Calculated properties

AuCuBr6 (P-3) by mBEEF => computed band gap 0.00 eV
Rb2SiH6 (Fm-3m) by DD-r2SCANH => computed band gap 4.61 eV
ullmannite-type IrBiS by vdW-DF-cx => computed band gap 0.82 eV
HfZrTiSe6 (Cm), -1% uniaxial strain along [100] by HSE06+D3 => computed band gap 0.52 eV
MgTe (P42/mnm), uniaxially strained by -0.5% along [100] by r2SCAN+SOC => computed band gap 2.88 eV [measured: unstrained MgTe (phase not stated): band gap = 3.49 eV]
AgAlO2 (Pna21), ε_biax = +1% in the (001) plane by DFT-LDA => computed band gap 0.74 eV [measured: unstrained AgAlO2 (Pna21): band gap = 2.95 eV (powder)]
ordered W1.5Mo0.5Si (Fmm2), uniaxially strained by +2% along [100] by DFT (PBEsol) => computed band gap 0.00 eV
HfPtS4 (P-3m1) by B3PW91 => computed band gap 1.55 eV
PtZrTiSe6 (Cm) by HSE06 hybrid DFT => computed band gap 1.01 eV
TaPt6Pb (Amm2), ε_biax = +0.5% in the (100) plane by HSE06 hybrid DFT => computed band gap 0.00 eV
Mg2Cd2TeSe3 (Pm) by r2SCAN meta-GGA => computed band gap 1.86 eV
URhAl (P-62m), +2.25% uniaxial strain along [0001] by HSE06 hybrid DFT => computed band gap 0.00 eV [measured: unstrained URhAl (P-62m): band gap = 0 eV (a metal, no gap)]
Al6Se5S (P3m1) by rSCAN => computed band gap 1.53 eV
Tl4MnSnF12 (R-3m), at 4 gigapascals by r2SCAN meta-GGA => computed band gap 2.12 eV
KNbO3 (Amm2), at 7.5 GPa by RS-DDH => computed band gap 3.46 eV
Ti3NbAl8 (Cm) by BEEF-vdW => computed band gap 0.00 eV
InGa6As7 (R3m), ε_biax = -2.4% in the (0001) plane by HSE06 hybrid DFT => computed band gap 1.01 eV
InAl4PSb4 (I-4), at 1.5 GPa by mBJ => computed band gap 1.72 eV
Na3AsS4 (I-42m), lattice parameters set to Ag3AsS4 values by DFT (PBEsol) => computed band gap 2.28 eV
PtCo2CuAl4 (R-3m) by HSE06 hybrid DFT => computed band gap 0.00 eV
ordered MgS0.125Se0.875 (P3m1), ε_biax = -4.5% in the (0001) plane by r2SCAN meta-GGA => computed band gap 3.27 eV
Sc4PtCo2Ga (R-3m) by r2SCAN meta-GGA => computed band gap 0.00 eV
Co2Ag3Al3 (P4/mmm), at 10 GPa by HSEsol => computed band gap 0.00 eV
Y4BiTe3 (Fmmm) by r2SCAN meta-GGA => computed band gap 0.00 eV